Compound; Space group; Case; Method; Volume [Å³/atom]; lab value
Na2CsP; Pmmn; -; HSE06; 32.0; -
B35 FeGe; -; +1.5% biaxial strain in the (10-10) plane; HISS; 16.1; unstrained FeGe (P213): volume 12.89 Å³/atom (diffraction)